- Hg2CdSnS4 (I-4, #82): SCAN (remark: doubtful: it includes the strain energy of another functional's geometry) ΔE_mix vs. I-42m SnHg3S4 and I-42m SnCd3S4 1.766 meV per atom
- Ta2HfC2 (Immm, #71), (010) facet, d_slab = 4.3 Å: GGA-PBEsol DOS near EF (about ±0.2 eV) 0.626 states/eV per atom
- AlHf2N MAX phase (P6_3/mmc, #194): r²SCAN+SOC DOS near EF (about ±0.2 eV) 0.330 states/eV per atom
- YZrAs, (100) film, about 8 Å thick (on the ordered crystal's own axes): HSE DOS near EF (about ±0.2 eV) 0.858 states/eV per atom
- IrRuBaGe2 (I-4m2, #119), (100) facet, d_slab = 12.8 Å: TASK calculated E_gap 0.00 eV
- Hf2Mo2C3Si (P3m1): DFT-LDA (remark: doubtful: it includes the strain energy of another functional's geometry) ΔEf -0.52 eV/atom
- In2Ti2O7 (C2/m): MACE-MPA-0 (machine-learned potential) volume per atom 14.2 Å³ per atom
- ordered PtSe0.75S0.25 (P-1, #2): PET-OMat-S (machine-learned potential) ΔEf -0.32 eV/atom
- CaGeSeO6 (P312, #149): r²SCAN+D3(BJ) ΔEf -1.78 eV/atom
- TiTeSe2 (Pm, #6): rev-vdW-DF2 DOS near EF (about ±0.4 eV) 0.292 states/eV per atom, ΔE_mix vs. P21/m TiSe3 and P21/m TiTe3 4.158 meV per atom
- Cs2NaVO4 (P21/m): HSE volume per atom 19.7 Å³ per atom [experiment: volume 20.14 Å³/atom (diffraction)]
- VMo3Se8 (P-6m2, #187), gallium substitutional on molybdenum (site 2 of 2), 1 out of 9: DFT-LDA DOS near EF (about ±0.4 eV) 0.387 states/eV per atom, spin polarization around the Fermi energy -5.56 %, net spin magnetisation per cell 2.485 Bohr magnetons, maximum site-projected spin moment 1.016 Bohr magnetons
- D019 GaFe3, platinum substitutional on iron, 5.56% Pt substitution: r²SCAN+rVV10 DOS near EF (about ±0.4 eV) 0.573 states/eV per atom, spin polarization around the Fermi energy -41.75 %, net spin magnetisation per cell 43.09 Bohr magnetons, maximum site-projected spin moment 2.741 Bohr magnetons
- MoTa6C7 (C2/m, #12), neutral carbon-site vacancy (site 3 of 4), supercell of 42 atoms: r²SCAN average outward displacement of the defect's nearest neighbors 0.084 angstrom, maximum host-atom displacement 0.106 angstrom
- Nb4Al2CN (P-3m1): PET-OMat-S (machine-learned potential) B0 164 GPa
- SnNbTa (I4mm, #107): GGA-PBEsol min. optical phonon freq. at Γ (imag. as negative) 152.5 cm^-1